MnZnPd$_{2}$ intermetallic (Pmmm), (110) surface plane, film thickness 9.0 Å by GGA-PBE -> magnetization M 1.10 μB/atom
orthorhombic PtSi (Pnma), (010) surface, 7.2 Å film by GGA-PBE (remark: doubtful: it includes the strain energy of another functional's geometry) -> γ$_{surf}$ 1.45 J m-2
cesium barium iodide CsBaI$_{3}$ (Pnma), (001) surface plane, film thickness 10.1 Å by WC -> γ$_{surf}$ 0.16 J m-2
Mg$_{3}$NF$_{3}$ (Pm$\bar{3}$m), neutral vacancy on the fluorine sublattice, 28-atom host supercell, chemical potentials taken from the elemental phases by SevenNet-l3i5 (machine-learned potential) -> defect formation energy 5.79 eV
ordered Ge$_{0.0625}$Si$_{0.9375}$ (Amm2), indium at the silicon position (site 4 of 8), 1/30 substitution by GGA-PBEsol -> calculated highest occupied to lowest unoccupied eigenvalue gap 0.000 eV
LiGaS2 (Pna21), (010) surface, 15.8 Å film by PBE0@PBE -> calculated band-gap energy 4.80 eV; vs observed: bulk LiGaS2 (Pna21): band gap 3.93 eV (300 K, optical absorption)
RhPt (P4/mmm), (110) surface, 5.8 Å film by DFT-LDA -> density of states N(E) averaged over approximately E$_{F}$ ± 0.2 eV 1.823 states/eV per atom
Al5SbP3As (P1) by GGA-PBE -> calculated band-gap energy 1.37 eV
NbWSe4 (P-6m2), V substituting for W, 1 in 4 by r²SCAN+rVV10 (remark: doubtful: the cells may differ in a second way, such as a distortion that only some of them made, so their differences needn't come from the stated change) -> ΔE$_{sub}$ -0.39 eV
Al3As2Sb (P3m1), (11-20) surface, 6.3 Å film by HSE06@PBE -> calculated lowest direct band-gap energy E$_{dir}$ 0.779 eV
Ni$_{2}$Cu$_{3}$ intermetallic (C2/m), (001) surface plane, film thickness 5.3 Å by PW91 -> density of states N(E) averaged over approximately E$_{F}$ ± 0.2 eV 1.055 states/eV per atom, DOS spin polarization near E$_{F}$ -55.90 %, maximum atom-resolved spin moment 0.382 μ_B
L12 PtFe$_{3}$, (111) surface plane, film thickness 6.5 Å by GGA-PBE -> mean distance to the closest neighbouring atom 2.631 angstrom, distance between the top and bottom atomic planes of the slab 4.348 angstrom, shortest interatomic distance d$_{min}$ 2.617 angstrom
Ge3N4 (I-43d), neutral Ge vacancy, 28-atom cell by HSE06@PBE (remark: doubtful) -> calculated largest E$_{g}$ near the Fermi energy 1.236 eV
C (I41/amd), under -1% of biaxial strain in the (001) plane by HSE06@PBE -> calculated largest E$_{g}$ near the Fermi energy 5.213 eV, calculated highest occupied to lowest unoccupied eigenvalue gap 5.213 eV; vs observed: unstrained C (diamond, Fd-3m): band gap 5.3 eV (298 K)
BiSbSeTe$_{2}$, neutral vacancy on the tellurium sublattice (next to 2 Bi and 1 Sb) in a sheet, 20-atom host supercell, chemical potentials taken from the elemental phases by r²SCAN (remark: doubtful: it includes the strain energy of another functional's geometry) -> defect formation energy 1.57 eV
NbAsO$_{5}$ (Pnma) by GGA-PBE (remark: doubtful) -> hole eff. mass (directional harmonic avg.) 2.388 m0
zinc tin oxide ZnSnO$_{3}$ (C2/m) by SevenNet-0 (machine-learned potential) -> mean atomic volume 12.7 Å³ per atom
delafossite CoPdO$_{2}$ (R$\bar{3}$m), (11$\bar{2}$0) surface plane, film thickness 5.6 Å by GGA-PBE -> density of states N(E) averaged over approximately E$_{F}$ ± 0.2 eV 0.617 states/eV per atom
PbMgSSe (R3m), (11$\bar{2}$0) surface plane, film thickness 6.1 Å by PET-OMat-S (machine-learned potential) -> γ$_{surf}$ 0.52 J m-2
LiAg3Be4P4 (I4mm) by GGA-PBE (remark: doubtful: the cell and its end members may not have kept one structure) -> E$_{mix}$ (ref. LiBeP and AgBeP, both P4/nmm) -4.509 meV per atom
CdAl$_{2}$ intermetallic (Immm), (100) surface plane, film thickness 13.0 Å by GGA-PBE (remark: doubtful: it includes the strain energy of another functional's geometry) -> γ$_{surf}$ 0.63 J m-2
WNbGe$_{2}$Si$_{2}$ (C2/m) by GGA-PBEsol -> density of states N(E) averaged over approximately E$_{F}$ ± 0.2 eV 0.261 states/eV per atom
Mo$_{2}$WS$_{4}$Se$_{2}$ (P3m1), neutral vacancy on the selenium sublattice (next to 3 Mo), 36-atom host supercell, chemical potentials taken from the elemental phases by rev-vdW-DF2 -> defect formation energy 2.68 eV
tantalum niobium molybdenum carbide Ta$_{2}$NbMoC$_{3}$ (Pm) by GGA-PBEsol -> mean bond length at the Nb site for 3-fold coordination 2.164 angstrom, mean bond length at the Mo site for 3-fold coordination 2.130 angstrom